Simulation summary

Formula; Space group; System; Functional; Remark; Result; experiment
SrAuSi; P-6m2, hexagonal; -; GGA-PBEsol; -; bulk modulus 68 GPa; -
Hf2CN; Pmma, orthorhombic; -; GGA-PBEsol; -; resistivity at 300 K 29.7 μΩ cm; -
Zr2CuAs4; P-4m2, tetragonal; (001)-plane biaxial strain: +0.75%; r²SCAN; -; calculated band gap 0.00 eV; -
SrN6; Fddd, orthorhombic; -; SCAN+rVV10; -; calculated smallest direct gap 4.141 eV; -
IrSi2; Pnnm; -; GGA-PBEsol; -; "density of states within about 0.2 eV of the Fermi level 0.330 states/eV per atom; shear modulus (Hill average) 86.50 GPa; Young's modulus (Hill average) 224.5 GPa; Poisson's ratio (Hill average) 0.297; longitudinal speed of sound in a polycrystal 5.791 km/s; transverse speed of sound in a polycrystal 3.109 km/s"; -
diphosphorus pentaselenide; Fdd2, orthorhombic; -; GGA-PBEsol; without LO-TO splitting; top optical phonon 406 cm⁻¹; -
Ba4Cu; Pm-3m; -; SevenNet-0 (machine-learned potential); -; volume 51.0 Å³ per atom; -
KNaCdSiS2Se2; P1, triclinic; -; GGA-PBEsol; -; calculated smallest direct gap 2.015 eV; -
Zr3Te5Se; R3, rhombohedral; -; vdW-DF-cx; -; density of states within about 0.2 eV of the Fermi level 0.311 states/eV per atom; -
ScLiZnAl; F-43m, cubic; -; HSE; -; energy of formation -0.30 eV per atom; -
Au2InGaTe4; P1; -; CAM-B3LYP; -; calculated band gap 3.05 eV; -
Li2BaCaAs2; P-3m1, trigonal; -; r²SCAN; -; volume 23.6 Å³ per atom; -
Sc3Au2Sn3; P-62m, hexagonal; -; HSE; -; calculated band gap 0.00 eV; -
Cs3Au2I; Immm, orthorhombic; -; DD-r²SCANH; -; calculated band gap 4.32 eV; -
sodium metaantimonite; C2/c, monoclinic; -; HSE; -; calculated smallest direct gap 2.565 eV; -
D022-Mn3Ga; -; +2% strain along the [001] axis, no transverse cell relaxation; DFT-LDA; -; net moment 0.47 μB per atom; unstrained Mn3Ga (tetragonal D0_22, I4/mmm): saturation moment per atom = 0.25 μB (approximate value)
Ba2Ag2S2Se; C2/m, monoclinic; (001)-plane biaxial strain: +1.5%; DFT-LDA; -; "energy relative to the unstrained cell 3.930 meV/atom; mean in-plane stress, positive in tension 1.543 GPa"; -
SrFe2S4; I4/m; -; TASK; -; net moment 0.00 μB per atom; -
Hf2S3Se; Pm, monoclinic; -; optB88-vdW; -; calculated smallest direct gap 1.007 eV; -
LaPt4Ag; F-43m, cubic; -; N12-SX; -; density of states within about 0.2 eV of the Fermi level 0.532 states/eV per atom; -
CdHg4Se3Te2; Imm2, orthorhombic; (001)-plane biaxial strain: +0.8%; r²SCAN+rVV10; -; volume 31.3 Å³ per atom; -
PbHg2MgTe4; I-4, tetragonal; -; MACE-MPA-0 (machine-learned potential); -; energy of formation -0.34 eV per atom; -
aluminium nitride; Fm-3m, cubic; under uniaxial strain of +1.6% in the [111] direction; TASK; -; calculated smallest direct gap 7.300 eV; AlN (F-43m): smallest direct gap = 5.93 eV (film, spectroscopic ellipsometry)
AuCuSc2Te4; I-42m; -; r²SCAN; -; energy of formation -0.74 eV per atom; -